Calculated properties

Compound & Symmetry & Case & Functional & Remark & Result & experiment \\
\hline
KNaLiP & R3m & - & r²SCAN & - & formation energy from the elements -0.50 eV atom⁻¹ & - \\
NiP2 & Pnnm & - & r²SCAN & - & intrinsic resistivity at 300 K 17.4 μΩ cm & - \\
Mg2ZnAl6 & C2/m & - & GGA-PBEsol & - & softest optical mode frequency at q = 0 (negative if unstable) 62.76 cm⁻¹ & - \\
wurtzite-derived orthorhombic zinc tin nitride & Pna21 & - & HSE & - & formation energy from the elements 0.02 eV atom⁻¹ & - \\
Mo3S2SeTe3 & Cm & at 4 GPa & r²SCAN+D3(BJ) & without LO-TO splitting & ω_max(Γ) 417 cm⁻¹ & - \\
Cd2Zn2S3Te & R3m & -1% biaxial strain in the (0001) plane & r²SCAN & - & cell volume per atom 24.2 Å^3/atom & - \\
ScZrTaO6 & P42nm & - & ωB97X & - & computed min. direct gap 10.48 eV & - \\
Co2InB2 & Cmmm & - & GGA-PBEsol & - & formation energy from the elements -0.15 eV atom⁻¹ & - \\
LiNbO2 & P63/mmc & +2.4% biaxial strain in the (11-20) plane, other dimensions held & DFT-LDA & - & E(ε) − E(0) 12.69 meV atom⁻¹; average in-plane normal stress (+ tensile, − compressive) 8.659 GPa & - \\
hexagonal barium dibromide & P-62m & -3% uniaxial strain along [1-100] & HSE & - & computed min. direct gap 5.045 eV & - \\
TiNbC2 & R3m & - & r²SCAN & - & formation energy from the elements -0.67 eV atom⁻¹ & - \\
MgZn3Te4 & Amm2 & - & r²SCAN & - & cell volume per atom 31.4 Å^3/atom & - \\
zinc-blende BeSe & F-43m & +2.4% biaxial strain in the (111) plane & GGA-PBEsol & - & E(ε) − E(0) 9.692 meV atom⁻¹; average in-plane normal stress (+ tensile, − compressive) 4.179 GPa & - \\
Mg3Zn3S5Se & P3m1 & - & r²SCAN & - & softest optical mode frequency at q = 0 (negative if unstable) 35.57 cm⁻¹; orientation-averaged phonon thermal conductivity at 300 K 12.01 W/m-K; lattice contribution to the thermal conductivity normal to the c axis at 300 K 14.49 W/m-K; isotopically pure lattice thermal conductivity κ_pure at 300 K, averaged over x, y and z 12.55 W/m-K & - \\
rutile-type ZrO2 & P42/mnm & +3% biaxial strain in the (001) plane, other dimensions held & r²SCAN & - & computed min. direct gap 3.958 eV & unstrained ZrO2 (monoclinic, P21/c): smallest direct gap = 5.3 eV (electron energy loss spectroscopy) \\
CsN3 & P4/mmm & - & PET-MAD-S 1.6 (machine-learned potential) & - & formation energy from the elements -0.23 eV atom⁻¹ & CsN3 (I4/mcm): formation enthalpy = -9.915 kJ/mol (thermochemical measurement) \\